DFT results

[r²SCAN+rVV10] hexagonal As₃HMo₃Na₄ in P6₃/m: volume = 19.4 Å³ per atom
[DFT-r2SCAN] orthorhombic LaN₈SrTa₄ in Amm2: volume = 12.4 Å³ per atom
[DFT-r2SCAN] orthorhombic AlGe₂Ru₃ in Cmmm: volume = 13.4 Å³ per atom
[DFT-HSE06] monoclinic BeCu₂S₂Se₂Si in Pc: volume = 18.3 Å³ per atom
[r²SCAN+rVV10] monoclinic divanadium pentoxide (V₂O₅) in C2: volume = 11.5 Å³ per atom [experiment: V2O5 (Pmmn): volume = 12.91 Å³/atom (diffraction)]
[DFT-r2SCAN] Hf5Rh2In4 in Pbam: volume = 20.1 Å³ per atom [experiment: volume = 19.88 Å³/atom (diffraction)]
[HSE06+D3] PbBr2 in P-3m1: volume = 34.1 Å³ per atom [experiment: PbBr2 (Pnma): volume = 30.34 Å³/atom (diffraction)]
[r²SCAN+rVV10] orthorhombic Rh₂Te₂Y₅ in Cmce: volume = 25.8 Å³ per atom
[r²SCAN+rVV10] tetragonal N₇P₃Sb₂ in P-42₁m: volume = 11.7 Å³ per atom
[r²SCAN+rVV10] rock-salt NbC in Fm-3m: volume = 11.2 Å³ per atom [experiment: volume = 11.16 Å³/atom (diffraction)]
[r²SCAN+rVV10] Nd4PoTe5 in Pmc21: volume = 32.9 Å³ per atom
[HSEsol] monoclinic Mo₈O₄₈Rb₈Sb₆TeW in C2: volume = 14.9 Å³ per atom